We ran LDA on HgZnSeTe (space group R3m) and found that its bulk modulus is 54 GPa.
When Hg2SeS (space group P-4m2) is calculated with PBEsol, the density is 7.809 g/cm³, the mean distance to the nearest neighbour is 2.584 Å, the mean distance from S to its 4 nearest neighbours is 2.563 Å and the mean distance from Se to its 4 nearest neighbours is 2.650 Å.
When hcp scandium (at p = 4.5 GPa) is calculated with PBE, the density of states within about 0.2 eV of the Fermi level is 1.879 states/eV per atom, the mean Fermi velocity is 2.422 10⁵ m/s, the Drude plasma energy (mean over directions) is 4.064 eV, the Drude plasma energy (in the basal plane) is 3.308 eV, the Drude plasma energy (along c) is 5.259 eV and the resistivity times mean free path, ρλ (mean over directions) is 8.458 10⁻¹⁶ Ω m².
We ran PBEsol on hexagonal WNbAlC (space group P-6m2) and found that its volume is 14 Å³ per atom.
In experiments on LaRhSi3 (I4mm), the band gap is 0 eV (tI10 (BaNiSn3 type), a metal, no gap). We ran r2SCAN on tetragonal LaRhSi$_3$ (space group I4mm) and found that its calculated band gap is 0.0 eV.
Experiment gives unstrained BaS (Fm-3m) a refractive index of 2.155 (at 589 nm). Experiment gives unstrained BaS (rock-salt, Fm-3m) an electronic permittivity of 4.5. We ran PBEsol on rocksalt barium sulfide ((110) biaxial strain, ε = -1.6%) and found that its lowest optical phonon at the zone centre (negative if imaginary) is 143.9 cm⁻¹, its mean electronic relative permittivity is 5.108 and its long-wavelength refractive index (mean over directions) is 2.260.
When tetragonal Ge$_2$SiC (space group P-4m2) is calculated with PBE, the calculated band gap is 0.0 eV.
When tetragonal TiMo$_2$Pt (space group P4$_2$/mmc) is calculated with r²SCAN+SOC, the calculated band gap is 0.0 eV.
When MoB (I41/amd) is measured, the Young's modulus is 345 GPa (α, 298 K). We ran PET-OMAD-S (machine-learned potential) on tetragonal molybdenum monoboride and found that its shear modulus (Hill average) is 175.3 GPa, its Young's modulus (Hill average) is 435.9 GPa, its elastic constant C11 is 485.9 GPa, its elastic constant C12 is 182.0 GPa, its elastic constant C13 is 182.1 GPa and its elastic constant C33 is 480.7 GPa.
When hexagonal niobium carbide (space group P-6m2) (cell parameters taken from NbN) is calculated with MS2, the density of states within about 0.2 eV of the Fermi level is 0.714 states/eV per atom and the mean Fermi velocity is 4.117 10⁵ m/s.
We ran PBEsol on rocksalt strontium sulfide (space group Fm-3m) (sheared by +3% between the [001] and [110] axes) (remark: doubtful) and found that its mean electron effective mass is 0.40 electron masses.
We ran GLLB-SC on antifluorite sodium selenide and found that its mean electron effective mass is 0.31 electron masses.
We ran r2SCAN on IrCuIn2 (space group P4/mmm) and found that its formation energy is 0.0 eV per atom.
When B2 WMo (space group Pm-3m) is calculated with PBEsol, the lattice constant a is 3.141 Å, the density is 14.99 g/cm³ and the mean distance to the nearest neighbour is 2.720 Å.
In the lab, unstrained SiC (3C, F-43m) shows a hole mass of 0.45 m_e. We ran GFN1-xTB (tight binding) on 3C-silicon carbide (uniaxially strained by +2% along [110]) and found that its hole mass (harmonic mean over directions) is 0.731 m_e, its energy relative to the unstrained cell is 4.825 meV/atom and its uniaxial stress, positive in tension is 6.834 GPa.
When ZrInN2 (space group P4/mmm) (1 + 1 superlattice) is calculated with LDA, the formation energy is -1.1 eV per atom.